Within r2SCAN+U, HoCrO4 (space group I4122) is found to have an average vibrational frequency of the holmium atoms of 131 cm^-1, an average vibrational frequency of the chromium atoms of 405 cm^-1 and an average vibrational frequency of the oxygen atoms of 426 cm^-1.
LiLaSn2 (space group Cmcm) was studied in PBEsol with spin–orbit coupling, where its Drude plasma frequency equals 2.9 eV, its square root of the mean-square Fermi velocity equals 0.52 ×10⁶ m/s, its electronic density of states N(E_F) for both spin directions equals 0.29 per eV per atom, its total e–ph coupling constant equals 0.38, its transport electron-phonon coupling constant equals 0.37 and its median phonon energy weighted by α_tr²F(ω)/ω equals 9.0 meV.
In the lab, Zn (P63/mmc) shows an electron–phonon coupling constant of 0.37 (recommended thermodynamic lambda) and a superconducting temperature of 0.85 K. hcp Zn was studied in DFT (r2SCAN), where its total e–ph coupling constant equals 0.46, its share of the total EPC constant due to the three lowest-frequency phonon branches equals 71 %, its superconducting critical temperature T_c equals 0.48 K, its anisotropic superconducting transition temperature equals 0.65 K, its McMillan superconducting critical temperature equals 0.56 K and its Allen–Dynes T_c equals 0.57 K.
Conduction-band electrons in Zn4Te3Se (space group P-43m) was studied in r2SCAN with spin–orbit coupling, where its peak thermoelectric power factor per relaxation time at 300 K equals 3.1 ×10¹⁰ W/(m K² s), its peak thermoelectric power factor per relaxation time at 600 K equals 8.8 ×10¹⁰ W/(m K² s) and its peak thermoelectric power factor per relaxation time at 900 K equals 16 ×10¹⁰ W/(m K² s).
Within r2SCAN+rVV10, C4H6CuO6 (space group P2_1/c) is found to have a u_rms(Cu) along a at 298 K of 0.126 angstrom, an rms displacement of Cu along the b axis at 298 K of 0.147 angstrom, a u_rms,∥c(Cu, 298 K) of 0.130 angstrom, a u_rms(H) along a at 298 K of 0.200 angstrom, an rms displacement of H along the b axis at 298 K of 0.221 angstrom and a u_rms,∥c(H, 298 K) of 0.206 angstrom.
Within DFT (r2SCAN), nitratine (NaNO3) (space group R-3c) is found to have a specific heat at constant volume at 298 K of 0.963 J/g·K.
Cu2GeSeS2 (space group Imm2) was studied in DFT (r2SCAN), where its mean phonon frequency equals 188 cm^-1, its Debye temperature from the mean phonon frequency equals 361 K, its largest phonon band gap equals 40 cm^-1, its phonon zero-point energy E_ZP equals 35.0 meV per atom and its specific heat at constant volume at 298 K equals 0.401 J/g·K.
Fe2P-type Pt2Ge (space group P-62m) was studied in r2SCAN with spin–orbit coupling (remark: The undoped crystal's own electrons and holes change the coefficient by 10 μV/K or more up to 10²¹ per cm³ at 300 K, up to 10²¹ at 600 K and up to 10²¹ at 900 K, and the second set's often at heavier doping and lower temperature too. Those values hang on the overlap, and on giving electrons and holes the same relaxation time. HSE06 gives these bands no gap), where its intrinsic a-axis conductivity per unit relaxation time (σ_a/τ) at T = 300 K equals 250 ×10¹⁸ per Ω m s, its intrinsic a-axis conductivity per unit relaxation time (σ_a/τ) at T = 600 K equals 250 ×10¹⁸ per Ω m s, its intrinsic a-axis conductivity per unit relaxation time (σ_a/τ) at T = 900 K equals 250 ×10¹⁸ per Ω m s, its intrinsic c-axis conductivity normalised by the relaxation time τ at 300 K equals 470 ×10¹⁸ per Ω m s, its intrinsic c-axis conductivity normalised by the relaxation time τ at 600 K equals 460 ×10¹⁸ per Ω m s and its intrinsic c-axis conductivity normalised by the relaxation time τ at 900 K equals 460 ×10¹⁸ per Ω m s.